DFT results

MgZnTe2 (space group P3m1) was studied in GGA-PBEsol, where its ΔEf equals -0.6 eV atom⁻¹.
Within SevenNet-l3i5+D3(BJ) (machine-learned potential), hafnia (space group Pbca) is found to have a ΔEf of -3.6 eV atom⁻¹. In experiments on HfO2 (phase not stated), the formation enthalpy is -273.6 kcal/mol (298.15 K, combustion calorimetry).
Sc4InAl2GaN8 (space group P2/m) was studied in rev-vdW-DF2, where its calculated bandgap equals 0.8 eV.
An In_{Si} center in TaSiC2 (space group P63mc) (1 in every 8 substituted) was studied in GGA-PBEsol, where its substitutional energy equals 1.8 eV.
An As_{Si} center (site 3 of 10) in Ge2Si5 (space group R3m) (1 in every 30 substituted) was studied in GGA-PBEsol, where its a equals 3.901 Å, its lattice constant c equals 66.59 Å, its average bond length at the dopant site (4 nearest neighbors) equals 2.442 Å and its per-atom volume change ΔV/V0 equals 0.167 %.
The (001) facet of MnRuP2 (space group P21/m) (film 12.0 angstroms in thickness) was studied in GGA-PBE (remark: doubtful: it includes the strain energy of another functional's geometry), where its surface formation energy equals 2.1 J/m².
Within GGA-PBEsol, the (010) surface of MgCd2HgSe4 (space group Cm) (4.3 Å film) is found to have an ionization potential of 5.8 eV.
tetragonal silver thiogallate was studied in DFT-LDA, where its volume per atom equals 21 Å³ per atom. Measurements on it find a volume of 21.30 Å³/atom (diffraction).
The (11-20) facet of CuPt-ordered In2PAs (film 8.5 angstroms in thickness) was studied in GGA-PBEsol, where its ionization potential equals 5.1 eV.
The (0001) surface of beta-Si3N4 (space group P63/m) (4.4 Å film) was studied in PBEsol+D3 (remark: doubtful: it includes the strain energy of another functional's geometry), where its surface formation energy equals 3.3 J/m². Measurements on Si3N4 (phase not stated) find a mean surface energy of 1.8 J/m² (clean powder surface).
Within PBE+D3(BJ), 3R-MoSe2 (space group R3m) is found to have a volume per atom of 20 Å³ per atom.
Within WC, the (100) facet of PdSeS (space group Pca21) (film 8.7 angstroms in thickness) (remark: doubtful: it includes the strain energy of another functional's geometry) is found to have a surface formation energy of 0.7 J/m².
Within rev-vdW-DF2, a Ga_{Sn} center in TaSnSe4 (space group P2/m) (1 in every 4 substituted) is found to have a substitutional energy of -0.1 eV.
Within GGA-PBEsol, the (11-20) facet of NbVN2 (space group P3m1) (film 7.7 angstroms in thickness) is found to have a surface formation energy of 1.7 J/m².
Within PW91, a v_{O} (q = 0) center in delafossite silver indium oxide (pure-element reservoirs, 28-atom supercell) (remark: doubtful: it includes the strain energy of another functional's geometry) is found to have an E_f of 2.9 eV.
Ga12Te9SeS2 (space group P31m) was studied in HSE06+D3(BJ)-ATM, where its calculated bandgap equals 0.9 eV.
Within r2SCAN+rVV10, a nanosheet of Ti2CTe2 (space group I4/mmm) (3 monolayers) is found to have a mean distance to the closest neighbouring atom of 2.377 Å, an out-of-plane distance between the outermost atoms of 17.13 Å and a mean interlayer distance of 6.616 Å.
Within HSE, a nanosheet of W4TeS7 (remark: doubtful: the step to a band edge, which was taken from another method's bands, may not hold here) is found to have an ionization potential of 6.0 eV.
A nanosheet of WMoSe3Te (space group P2/m) (1-layer-thick film) was studied in DFT-LDA (remark: doubtful), where its ionization potential equals 5.0 eV.
Within LAK, a Si_{i} (q = 0) center in Ti2IrPdSi4 (space group Pm) (pure-element reservoirs, 32-atom supercell) (remark: doubtful: it includes the strain energy of another functional's geometry) is found to have an E_f of 1.6 eV.
Within GGA-PBE, the (010) facet of Hf2Nb3 (space group Fmmm) (film 7.4 angstroms in thickness) is found to have a calculated bandgap of 0.0 eV.
Within HSE06@PBE, the (001) facet of PtPdSe4 (space group P21/c) (film 8.9 angstroms in thickness) is found to have a calculated bandgap of 0.9 eV.
Ir3Pt (space group Pm-3m) was studied in GGA-PBE, where its mass density equals 21.68 g/cm3, its mean distance to the closest neighbouring atom equals 2.754 Å, its a equals 3.895 Å, its mean bond length at the Pt site for 12-fold coordination equals 2.754 Å and its mean bond length at the Ir site for 12-fold coordination equals 2.754 Å.
Within AM05, the (110) facet of YSc2N3 (space group I4/mmm) (film 9.3 angstroms in thickness) is found to have a surface formation energy of 1.1 J/m².